We ran LDA (VWN) on AuMn2VO4 (Pmmm) and found that its mean density of states in a window of roughly ±0.2 eV centred on E_F is 0.512 states/eV per atom, its spin polarization near the Fermi level is 38.91 % and its highest spin magnetic moment among all atomic sites is 4.124 μB.

We ran PBE on Pt3Ag5 (Pm, No. 6) and found that its calculated E_g is 0.00 eV.

When HfZrTiN3 (P3m1) is calculated with PET-MAD-S 1.6 (machine-learned potential) (remark: without LO-TO splitting), the highest Γ-point phonon frequency is 537 cm-1.

We ran PBE on rock-salt TiN (Fm-3m) and found that its average volume per atom is 9.6 Å³/atom. Experiment gives it a volume of 9.51 Å³/atom (diffraction).